| Crystal | Space group | Case | expt. | Functional | Remark | net magnetization [μ_B/atom] |
|---|---|---|---|---|---|---|
| IrLi2Na2O4 | C2/m | (001) surface, film thickness 18.0 Å | - | mTASK | - | 0.11 |
| Nb2VIr5 | Amm2 | - | - | r2SCAN | - | 0.25 |
| manganese disulphide | R-3m | - | - | LDA | - | 0.91 |
| AlCo2Ta | Fm-3m | - | saturation moment per atom 0.375 μB | LDA | - | 0.36 |
| TiNb5W2Co4 | I4/mmm | - | - | PBEsol+SOC | doubtful: the result may owe much to the strain of another method's geometry | 0.34 |
| MgO4VZn | Imma | - | - | HSE06 | - | 0.14 |
| FePt2Ti | - | slab model of the (100) surface, film thickness ca. 8 Å, Miller indices {110} in the underlying tetragonal lattice, Ru substitution at the outermost Fe positions | - | LDA | - | 0.31 |
| HfCo6Ga5 | Cmmm | (010) surface, 12.2 Å film | - | HSE06 | doubtful | 0.59 |
| I6Mg2V | C2/m | atomically thin sheet, thickness 1 layer | - | rVV10 | - | 0.33 |
| AgAlCo2 | P-6m2 | (11-20) surface, film thickness 8.0 Å | - | HSE06 | doubtful: the run may have ended in a false, metastable or unconverged electronic or spin state | 0.92 |
| MnAs2F12 | P-1 | sheet, 1 layer | - | r2SCAN+rVV10 | - | 0.33 |
| NiTi2O5 | Cmcm | (001) surface, 4.9 Å film | - | EV93 | - | 0.25 |